At the DFT-PBEsol level, neutral V_Ge in ordered Sn₀.₅Ge₀.₅O₂ (#31) (simulation box of 24 atoms) shows a net spin moment of the cell of 4 μB and a largest spin moment on one atom of 0.603 μB.
At the DFT-PBEsol level, ordered AlAs₀.₈Sb₀.₂(112̄0) surface (#160) (8.2 Å thick film) shows a mean distance to the nearest neighbour of 2.464 Å, a distance between the film's outermost nuclei of 7.338 Å and a shortest distance between two atoms of 2.430 Å.
According to DFT-PBE, a sheet of Sn2Ge3S7Se3 (remark: doubtful) has an ionization potential of 5.99 eV.
According to DFT-PBE, Si₃CGe₂ (#156) has a density of states within about 0.4 eV of the Fermi level of 0.127 states/eV per atom.
At the DFT-r2SCAN level, YSb (#71) shows a density of states within about 0.4 eV of the Fermi level of 0.123 states/eV per atom.
According to MACE-MPA-0 (machine-learned potential), neutral V_Si (site 3 of 5) in ordered Ge₀.₅Si₂.₅N₄ (#6) (28-atom supercell, referenced to the pure elements) has a defect formation energy of 10.21 eV.
According to HSE06@PBE, rock salt MgO(110) surface (9.0 Å thick film) has an ionization potential of 6.03 eV. As measured, MgO (Fm-3m) has an ionisation energy of 6.7 eV (MIES).
According to DFT-PBEsol, rock salt YN(001) surface (7.4 Å thick film) has a calculated smallest direct gap of 0.269 eV. Measurements on bulk YN (Fm-3m) find a smallest direct gap of 1.45 eV (powder, optical absorption edge).
According to DFT-HSE06, a 2D sheet of TiPBr (#156) (2L) has a calculated smallest direct gap of 1.606 eV.
According to DFT-PBEsol, a (101̄0) slab of BP (thickness ≈ 8 Å, Ga substituted for the outermost B) has a mean distance to the nearest neighbour of 2.020 Å, a height between the outermost atoms of 7.688 Å and a distance from a replaced site to the nearest atom of the rest of the film of 2.413 Å.
According to HSE06@PBE, In₆TeSSe₄ (#8) has a calculated band gap of 1.19 eV.
At the DFT-PBEsol level, Mg₃Cd₃Zn₆Se₈S₄ (#8) shows a volume of 23.6 Å³ per atom.